{"formula": "SnSi5", "sg": "I-4m2", "xc": "r²SCANh", "calculated band gap [eV]": 1.0}
{"formula": "barium zinc hydride (Ba2ZnH6)", "sg": "P-3m1, No. 164", "xc": "GGA-PBEsol", "calculated band gap [eV]": 1.3}
{"formula": "SrMg2TeO6", "sg": "R-3, No. 148", "case": "P = 2.5 GPa", "xc": "DD-RSH-CAM", "calculated band gap [eV]": 7.1}
{"formula": "gallium aluminum nitride (GaAl2N3)", "sg": "I-4m2, No. 119", "case": "uniaxial strain ∥ [001]: -3%", "xc": "GLLB-SC", "calculated band gap [eV]": 5.2, "measured": "GaAl2N3 (alloy, P63mc): band gap = 4.87 eV (film, optical transmittance and reflectance)"}
{"formula": "zirconium aluminum selenide (ZrAlSe)", "sg": "P4/nmm, No. 129", "case": "constrained to the ZrGaSe lattice", "xc": "HISS", "calculated band gap [eV]": 0.0}
{"formula": "YCuBC", "sg": "P4/nmm, No. 129", "xc": "HSE", "calculated band gap [eV]": 0.0}
{"formula": "Nb3C2P", "sg": "P63/mmc", "xc": "HSE12s", "calculated band gap [eV]": 0.0}
{"formula": "Co-Ni-Ru compound Co3NiRu4", "sg": "Im-3m, No. 229", "xc": "GGA-PBEsol", "calculated band gap [eV]": 0.0}
{"formula": "RhIrAl2", "sg": "Fm-3m", "xc": "HSE", "calculated band gap [eV]": 0.0}
{"formula": "4H-SiC", "sg": "P63mc", "xc": "r²SCAN", "calculated band gap [eV]": 2.6, "measured": "band gap = 3.27 eV (4H)"}
{"formula": "Mg4SnS3Se2", "sg": "Imm2, No. 44", "xc": "HSE", "calculated band gap [eV]": 1.3}
{"formula": "potassium lithium fluoride (KLi5F6)", "sg": "C2/m, No. 12", "xc": "HSEsol", "calculated band gap [eV]": 9.5}
{"formula": "Hg-Cu compound HgCu4", "sg": "I4/m, No. 87", "case": "ε = +2% along [110], all other strain components zero", "xc": "r²SCAN+SOC", "calculated band gap [eV]": 0.0}
{"formula": "gallium aluminum phosphide (Ga2AlP3)", "sg": "P3m1, No. 156", "case": "+2% biaxial strain parallel to (0001)", "xc": "r²SCAN0", "calculated band gap [eV]": 3.0}
{"formula": "Cd2Mg3ZnTe6", "sg": "P1", "xc": "TASK", "calculated band gap [eV]": 3.1}
{"formula": "cesium lithium aluminum chloride (Cs2LiAlCl6)", "sg": "Fm-3m, No. 225", "case": "P = 1 GPa", "xc": "PBE0-1/3", "calculated band gap [eV]": 6.9}
{"formula": "ordered Mg0.5Zn0.5Se", "sg": "R-3m, No. 166", "xc": "mBJ", "calculated band gap [eV]": 1.5}
{"formula": "NaMg4Sb3", "sg": "R-3m", "xc": "GW (G0W0 from HSE06)", "calculated band gap [eV]": 1.4}
{"formula": "K5AuO2Te", "sg": "P4/mmm, No. 123", "xc": "HSE03+SOC", "calculated band gap [eV]": 2.1}
{"formula": "BaNi2P2", "sg": "I4/mmm", "case": "at 1.5 GPa", "xc": "optPBE-vdW", "calculated band gap [eV]": 0.0, "measured": "BaNi2P2 (I4/mmm) at ambient pressure: band gap = 0 eV (a metal, no gap)"}
{"formula": "HgSb2Se2Cl2", "sg": "C2/m, No. 12", "xc": "HSE", "calculated band gap [eV]": 1.3}
{"formula": "MoC", "sg": "Cmcm", "xc": "HSE", "calculated band gap [eV]": 0.0, "measured": "MoC (NaCl type, Fm-3m): band gap = 0 eV (a metal, no gap)"}
{"formula": "Nb-In compound Nb3In", "sg": "Cmmm, No. 65", "xc": "HSEsol+SOC", "calculated band gap [eV]": 0.0, "measured": "Nb3In (Pm-3n): band gap = 0 eV (a metal, no gap)"}
{"formula": "CdInGaSiO6", "sg": "R3, No. 146", "xc": "optB88-vdW", "calculated band gap [eV]": 1.5}
{"formula": "MgSr2Al7", "sg": "P-4m2", "case": "on the lattice of MgLa2Al7", "xc": "HSE", "calculated band gap [eV]": 0.0}
{"formula": "lead cadmium sulfide (Pb2CdS3)", "sg": "Immm, No. 71", "case": "+3% biaxial strain parallel to (001)", "xc": "DD-RSH-CAM", "calculated band gap [eV]": 1.1}
{"formula": "Cs2GeCl5Br", "sg": "I4mm, No. 107", "xc": "HSE", "calculated band gap [eV]": 3.2}
{"formula": "InAl3P2Sb2", "sg": "Cm, No. 8", "case": "constrained to the GaAl3P2Sb2 lattice", "xc": "r²SCAN+SOC", "calculated band gap [eV]": 1.1}
{"formula": "CuAgGa2Br8", "sg": "C2", "case": "at 6 GPa", "xc": "HSE", "calculated band gap [eV]": 3.4}
{"formula": "Nb-V-W compound Nb3VW2", "sg": "P3m1, No. 156", "xc": "AM05", "calculated band gap [eV]": 0.0}
{"formula": "Pb3Sn3S2Se4", "sg": "P-3m1, No. 164", "case": "uniaxial strain ∥ [1-100]: +1.5%", "xc": "HISS+SOC", "calculated band gap [eV]": 0.0}
{"formula": "beryllium zinc cadmium sulfide (BeZnCd2S4)", "sg": "P-42m, No. 111", "xc": "HSE", "calculated band gap [eV]": 3.0}